| Formula | Space group | Functional | Remark | Enthalpy of formation [eV atom⁻¹] | experiment |
|---|---|---|---|---|---|
| CsRbTc<sub>2</sub>F<sub>12</sub> | #166 | PET-MAD-S 1.6 (machine-learned potential) | - | -2.49 | - |
| MoRu<sub>6</sub> | #12 | optB86b-vdW | doubtful: it includes the strain energy of another functional's geometry | 0.08 | - |
| La<sub>4</sub>Ir<sub>8</sub>Si<sub>3</sub>Ge<sub>5</sub> | #5 | PET-MAD-S 1.6 (machine-learned potential) | - | -0.97 | - |
| ScGaAl | #62 | DFT (PBEsol) | - | -0.58 | - |
| Al5InSb6 | P31m | PET-OMAD-S+D3(BJ) (machine-learned potential) | - | -0.02 | - |
| Mg<sub>2</sub>Ag<sub>3</sub>PdAl<sub>4</sub> | #1 | DFT (r2SCAN) | - | -0.23 | - |
| Ir<sub>5</sub>CuAl<sub>4</sub> | #123 | DFT-LDA | doubtful: it includes the strain energy of another functional's geometry | -0.77 | - |
| Sr2Sc2Ag2Te3Se3 | Amm2 | PET-OMat-S+D3(BJ) (machine-learned potential) | - | -1.25 | - |
| NbMoS<sub>4</sub> | #8 | rev-vdW-DF2 | - | -1.12 | - |
| Tb<sub>3</sub>Y<sub>2</sub>Ru<sub>2</sub>O<sub>12</sub> | #12 | DFT (PBEsol) | - | -2.80 | - |
| HfTi<sub>4</sub>MoN<sub>6</sub> | #12 | DFT (PBEsol) | - | -1.65 | - |
| NaIrS<sub>2</sub> | #164 | vdW-DF3-opt2 | - | -0.81 | - |
| Hf<sub>4</sub>ZrSe<sub>10</sub> | #12 | rev-vdW-DF2 | - | -1.35 | - |
| Y<sub>6</sub>AuSe<sub>5</sub> | #12 | DFT (r2SCAN) | doubtful: it includes the strain energy of another functional's geometry | -1.88 | - |
| Ru2AgCu3 | Amm2 | DFT (PBEsol) | - | 0.46 | - |
| Ti<sub>2</sub>Ag | #139 | DFT (PBEsol) | - | -0.08 | formation enthalpy -0.02384 eV/atom (powder, direct synthesis calorimetry) |
| Mn<sub>2</sub>Al<sub>2</sub>SiGe | #74 | PET-OMat-S (machine-learned potential) | - | -0.28 | - |
| MnVSn<sub>2</sub>Se<sub>8</sub> | #2 | rVV10 | not the ground state; doubtful: it relaxed to a cell whose proportions differ from the given one's by over 8% | -0.37 | - |
| GeSi<sub>2</sub> | #11 | rev-vdW-DF2 | doubtful: it includes the strain energy of another functional's geometry | 0.03 | - |
| MgPb<sub>2</sub>S<sub>2</sub>Se | #164 | r2SCAN+rVV10 | - | -0.97 | - |
| Fe<sub>2</sub>Al | #141 | hybrid DFT (HSE06) | doubtful: it includes the strain energy of another functional's geometry | -0.12 | - |
| PtS<sub>2</sub>Cl<sub>2</sub> | #12 | r2SCAN+D3(BJ) | - | -0.55 | - |
| BeOsSi | #107 | PET-OMat-S+D3(BJ) (machine-learned potential) | - | -0.55 | - |
| KLiCd<sub>3</sub>O<sub>4</sub> | #8 | SevenNet-0 (machine-learned potential) | - | -1.25 | - |
| U4Ir4GaSn | P4/m | DFT-LDA | doubtful: it includes the strain energy of another functional's geometry | -0.37 | - |
| NbNi<sub>4</sub> | #74 | hybrid DFT (HSE06) | doubtful: it includes the strain energy of another functional's geometry | -0.09 | - |
| Sc<sub>2</sub>GaAl<sub>2</sub>N<sub>5</sub> | #166 | r2SCAN+D3(BJ) | - | -1.49 | - |
| Co<sub>3</sub>Ag<sub>2</sub>Cu<sub>2</sub> | #160 | DFT (PBEsol) | - | 0.25 | - |
| ZnCu3O4 | Pm-3m | DFT (PBEsol) | - | -0.73 | - |
| Y<sub>9</sub>Al<sub>3</sub>SO<sub>2</sub> | #164 | DFT (r2SCAN) | - | -1.30 | - |
| Au<sub>4</sub>GaSnSb<sub>2</sub> | #139 | hybrid DFT (HSE06) | doubtful: it includes the strain energy of another functional's geometry | -0.02 | - |
| Na<sub>2</sub>Sb<sub>2</sub>Se<sub>3</sub>S | #6 | hybrid DFT (HSE06) | - | -0.66 | - |